Crystal & Symmetry & Method & Volume per atom [Å³/atom] & experiment \\
\hline
fluorite-type In$_2$Au & - & DFT-LDA & 22.5 & volume 22.91 Å³/atom (diffraction) \\
Sr2IrGaN & P4/mmm & GGA-PBEsol & 21.6 & - \\
YZnPO & P4/nmm & GGA-PBEsol & 15.8 & - \\
Zr3STe5 & P3m1 & vdW-DF3-opt2 & 28.7 & - \\